Calculated properties

1. HfSnS2Se2, 2D sheet, uniaxially strained in-plane by +1.5%, normal to a shortest lattice vector: PBE (remark: doubtful) workfunction 5.85 eV
2. MoReS3Te [P3m1, No. 156]: LDA (remark: doubtful: it includes the strain energy of another functional's geometry) formation energy from the elements -0.52 eV/atom
3. tistarite (Ti2O3), (10-10) biaxial strain, ε = -1%: PBE length of lattice vector c 13.88 Å, crystallographic density Dx 4.573 g/cm³, mean nearest-neighbour distance 2.010 Å, shortest center-to-vertex distance in the O coordination polyhedron 2.007 Å, distance from O to its farthest first-shell neighbor 2.083 Å, ε⊥ (normal to the (10-10) plane) 0.952 % [experiment: unstrained Ti2O3 (R-3c): a = 5.148, c = 13.636 Å (298 K); unstrained Ti2O3 (corundum, R-3c): density = 4486 kg/m³ (calculated density)]
4. Hf3ZrSe8, 2D sheet, uniaxially strained by +6% along a shortest lattice vector: PBEsol me* 0.35 m_0
5. PdAuSn8 [C222, No. 21], (001) biaxial strain, ε = -1.5%: r²SCAN (remark: doubtful) energy relative to the unstrained structure 4.218 meV/atom
6. MnCoAs [P4/nmm, No. 129], (001) biaxial strain, ε = +2%: PBE magnetic moment 1.08 Bohr magnetons per atom
7. Ge2Pb3C3Sn2 [R3m, No. 160]: optB88-vdW N(E) within ~0.2 eV of EF 0.213 states/eV per atom
8. TiCo2Be [Fm-3m, No. 225]: PBE average electron speed at the Fermi level 3.157 10⁵ m/s, GH 105.1 GPa, VRH Young's modulus 266.6 GPa, elastic stiffness coefficient c11 324.1 GPa, elastic stiffness coefficient c12 126.2 GPa, elastic stiffness coefficient c44 109.3 GPa
9. Mn6AgZnN2 [P4/mmm, No. 123]: MACE-MPA-0 (machine-learned potential) formation energy from the elements -0.20 eV/atom
10. bcc Ru: PBE V/N 14.2 Å^3/atom [experiment: Ru (P63/mmc): volume = 13.55 Å³/atom (diffraction)]
11. InAlN2 [P3m1, No. 156]: GW (G0W0@PBE) calculated smallest valence-to-conduction band gap at the same k-point 1.816 eV [experiment: Al0.5In0.5N (alloy, wurtzite, P63mc): optical gap = 2.56 eV (film, sputtered on sapphire, degenerate n-type 10^20-10^21 cm-3, Burstein-Moss shifted)]
12. MoS2, 2D sheet: PBE a-axis lattice constant 3.183 Å, mean nearest-neighbour distance 2.412 Å, thickness between the outermost atoms 3.125 Å, shortest center-to-vertex distance in the S coordination polyhedron 2.412 Å, distance from S to its farthest first-shell neighbor 2.412 Å
13. TaNb3N4 [Cmmm, No. 65]: PBE N(E) within ~0.2 eV of EF 0.466 states/eV per atom
14. MgHgS2 [R3m, No. 160]: MACE-MPA-0 (machine-learned potential) bulk elastic modulus 53 GPa
15. Ta4NbV3C4 [Pm, No. 6]: MACE-MPA-0 (machine-learned potential) softest optical mode frequency at q = 0 (negative if unstable) 73.83 1/cm
16. MgTa2O6 [P42/mnm, No. 136], 12 GPa: PBEsol volume change -5.439 %
17. wurtzite AlSb, [1-100]–[0001] shear strain: +4.5%: CHGNet 0.3.0 (machine-learned potential) energy relative to the unstrained structure 0.794 meV/atom, shear stress τ 0.202 GPa
18. zinc-blende BeS [F-43m]: WC calculated smallest valence-to-conduction band gap at the same k-point 5.538 eV
19. Be3CoO4 [I-42m, No. 121]: PBE elastic stiffness coefficient c33 254.6 GPa, elastic stiffness coefficient c44 132.7 GPa, largest local magnetic moment (spin contribution) 2.258 μB, ν (Hill average) 0.272, longitudinal wave velocity of the polycrystalline aggregate 9.139 km s⁻¹, polycrystalline shear wave velocity 5.116 km s⁻¹
20. La3MnBr3 [Pm-3m, No. 221]: PBE (remark: not the ground state) magnetic moment 0.17 Bohr magnetons per atom
21. HgZn4S5 [R3m, No. 160]: PET-OMat-S (machine-learned potential) V/N 21.4 Å^3/atom
22. Mo2RuCoSi2 [Pmmm, No. 47], (001) biaxial strain, ε = -2.4%: PBE a-axis lattice constant 3.750 Å, b-axis length 4.022 Å, length of lattice vector c 6.012 Å, crystallographic density Dx 7.474 g/cm³, mean nearest-neighbour distance 2.411 Å, shortest center-to-vertex distance in the Si coordination polyhedron 2.369 Å
23. CrGaO3 [R32, No. 155], (0001) biaxial strain, ε = +1.5%: PBEsol largest local magnetic moment (spin contribution) 2.649 μB, energy relative to the unstrained structure 4.892 meV/atom, ⟨σ∥⟩ (tension positive) 5.664 GPa
24. CaMnFeP2 [I-4m2, No. 119]: PET-OMat-S (machine-learned potential) (remark: without LO-TO splitting) highest Γ-point phonon frequency 423 1/cm